Simulation summary

When WMo (space group Cmmm) is calculated with PBE, the volume is 16.0 Å³/atom. When GdPt2P2 (space group P4/nmm) is calculated with PBE+U, the volume is 17.5 Å³/atom. We ran PET-OMAD-S (machine-learned potential) on HfZrGe2O8 (space group P422) and found that its volume is 10.2 Å³/atom. We ran PBEsol on wurtzite ZnO (space group P63mc) (+3% uniaxial strain along [0001]) and found that its volume is 11.9 Å³/atom. As measured, unstrained ZnO (P63mc) has a volume of 11.80 Å³/atom (diffraction). When Sr2HfTiO6 (space group Amm2) is calculated with MACE-MPA-0 (machine-learned potential), the volume is 13.4 Å³/atom. When CuZnS2 (space group Pmc21) is calculated with PBE, the volume is 19.0 Å³/atom. We ran GFN1-xTB (tight binding) on In2Ga2N3As (space group Pm) and found that its volume is 17.0 Å³/atom. We ran MACE-MPA-0 (machine-learned potential) on Mg2Zn2S3Se (space group P3m1) (+0.8% biaxial strain in the (10-10) plane) and found that its volume is 22.9 Å³/atom. When TiIr3O8 (space group P2/m) is calculated with SevenNet-0 (machine-learned potential), the volume is 11.0 Å³/atom. We ran r2SCAN on Pb3Si5 (space group C222) and found that its volume is 22.2 Å³/atom. When CdSnO2 (space group P4mm) (at 1 GPa) is calculated with r2SCAN+D3(BJ), the volume is 16.2 Å³/atom. We ran PET-OMat-S (machine-learned potential) on Pd6AlBBi (space group P-6) (-3.6% uniaxial strain along [0001]) and found that its volume is 15.3 Å³/atom.